{"formula": "ordered MoSe₁.₅Te₀.₅", "sg": "#156", "case": "ε = +1.5% along [0001], all other strain components zero", "experimental value": "MoSe1.5Te0.5 (alloy, P63/mmc): optical gap = 1.42 eV (1 layer, photoluminescence peak)", "xc": "HSE06@PBE", "calculated E_g [eV]": 1.1}
{"formula": "Mn2SeTe", "sg": "P-6m2", "case": "+0.8% biaxial strain in the (0001) plane", "xc": "rev-vdW-DF2", "net spin moment [μB/atom]": 0.0}
{"formula": "Al₂Ga₂SbPAs₂", "sg": "#42", "xc": "r2SCAN", "cell length a [Å]": 8.127, "cell parameter along the b axis [Å]": 8.129, "unit-cell parameter c [Å]": 11.43, "D_calc [g/cc]": 4.363, "average distance from each atom to its closest neighbor [Å]": 2.431}
{"formula": "Cs2RbVO3", "sg": "P21/c", "xc": "PBE+U", "maximum site-projected spin moment [Bohr magnetons]": 1.790}